DFT results

1. CsGd(SO4)2 (P-3): r²SCAN computed Eg (direct) 4.75 eV
2. Tl2CeO2F2 (I4/mmm): HSE06 computed Eg (direct) 3.75 eV, computed Eg (with SOC) 3.41 eV, computed smallest direct gap including spin–orbit coupling (SOC) 3.68 eV
3. Cs2K3TlF6 (C2/m): HSE06 computed Eg (direct) 5.39 eV, computed Eg (with SOC) 5.10 eV, computed smallest direct gap including spin–orbit coupling (SOC) 5.10 eV
4. C19H15NO3S (P-1): HSE06 computed Eg (direct) 2.50 eV, computed Eg (with SOC) 2.43 eV
5. NiPtS4 (P2/m): HSE06 computed Eg (direct) 0.76 eV, computed Eg (with SOC) 0.42 eV, computed smallest direct gap including spin–orbit coupling (SOC) 0.75 eV
6. Na3Ag(NO3)4 (R32): HSE06 computed Eg (direct) 4.25 eV, computed Eg (with SOC) 4.17 eV
7. C4H14B5NO11 (P-1): HSE06 computed Eg (direct) 7.02 eV, computed Eg (with SOC) 7.02 eV
8. Ta2Mn2Ir2GaAl (P-4m2): r²SCAN computed Eg (direct) 0.28 eV, computed Eg (with SOC) 0.20 eV
9. CsHoSnCl6 (P312): HSE06 (remark: 4f levels left out) computed Eg (direct) 4.86 eV, computed Eg (with SOC) 4.59 eV, computed smallest direct gap including spin–orbit coupling (SOC) 4.61 eV
10. La3AgGeSe7 (P63): r²SCAN+rVV10 computed Eg (direct) 1.75 eV
11. thallium tetrathiophosphate (Tl3PS4) (Pnma): HSE06 computed Eg (direct) 2.63 eV, computed Eg (with SOC) 2.42 eV, computed smallest direct gap including spin–orbit coupling (SOC) 2.45 eV [observed: band gap = 2.0 eV (from S K emission and absorption edges, error 0.2 eV, X-ray emission and absorption)]
12. UO2(O2)·4H2O (C2/c): HSE06 computed Eg (direct) 4.23 eV, computed Eg (with SOC) 4.02 eV, computed smallest direct gap including spin–orbit coupling (SOC) 4.02 eV
13. RbTaOI4 (C2): HSE06 computed Eg (direct) 1.79 eV, computed Eg (with SOC) 1.65 eV, computed smallest direct gap including spin–orbit coupling (SOC) 1.65 eV
14. double perovskite Y2CoRuO6: HSE06 computed Eg (direct) 1.94 eV
15. C12H11ClO (Cc): HSE06 computed Eg (direct) 2.89 eV, computed Eg (with SOC) 2.89 eV
16. PdSi3As2 (P1): HSE06 computed Eg (direct) 0.64 eV, computed Eg (with SOC) 0.09 eV, computed smallest direct gap including spin–orbit coupling (SOC) 0.62 eV
17. TlMnCrCl6 (P312): HSE06 computed Eg (direct) 2.80 eV, computed Eg (with SOC) 2.70 eV
18. barium titanium trisulfide (BaTiS3) (P21/m): HSE06 computed Eg (direct) 1.89 eV, computed Eg (with SOC) 1.82 eV [observed: BaTiS3 (hexagonal room-temperature phase, P63cm): band gap = 0.3 eV (300 K, scanning tunnelling spectroscopy); BaTiS3 (hexagonal, P63cm): band gap = 0.3 eV (approximate value)]
19. GdRhCl6 (C2): r²SCAN+rVV10 computed Eg (direct) 2.08 eV
20. bismuth indate (BiInO3) (C2/c): HSE06 computed Eg (direct) 4.22 eV, computed Eg (with SOC) 3.95 eV, computed smallest direct gap including spin–orbit coupling (SOC) 3.98 eV
21. YAgCdCl6 (P-31c): r²SCAN+rVV10 computed Eg (direct) 3.30 eV
22. ScTaNi2Sn2 (Pmn21): HSE06 computed Eg (direct) 0.55 eV, computed Eg (with SOC) 0.44 eV, computed smallest direct gap including spin–orbit coupling (SOC) 0.53 eV
23. Cs3KSe4 (Immm): HSE06 computed Eg (direct) 1.90 eV, computed Eg (with SOC) 1.70 eV
24. GeVF5 (C2/c): HSE06 computed Eg (direct) 3.15 eV
25. SnGeO3 (C2/c): HSE06 computed Eg (direct) 2.78 eV, computed Eg (with SOC) 2.33 eV, computed smallest direct gap including spin–orbit coupling (SOC) 2.77 eV
26. BaZn(SO4)2 (P-3): HSE06 computed Eg (direct) 7.66 eV, computed Eg (with SOC) 7.35 eV
27. C20H17N3O3 (P1): r²SCAN+rVV10 computed Eg (direct) 3.18 eV
28. Sr3Mn2O6 (R-3c): HSE06 computed Eg (direct) 3.31 eV
29. orthorhombic lanthanum gallium oxide: GW (G0W0 from r²SCAN) computed Eg (direct) 5.97 eV, Z(VBM) 0.78, quasiparticle residue at the bottom of the conduction band 0.83, computed Eg (with SOC) 5.86 eV, computed smallest direct gap including spin–orbit coupling (SOC) 5.97 eV [observed: band gap = 4.4 eV]
30. Li2YUF8 (I-4): r²SCAN+U computed Eg (direct) 2.44 eV, computed Eg (with SOC) 2.16 eV
31. NaLi3U2Se6 (C2/m): HSE06 computed Eg (direct) 1.86 eV
32. Sr4Ca4Mn7TiO24 (Cm): r²SCAN+U computed Eg (direct) 1.04 eV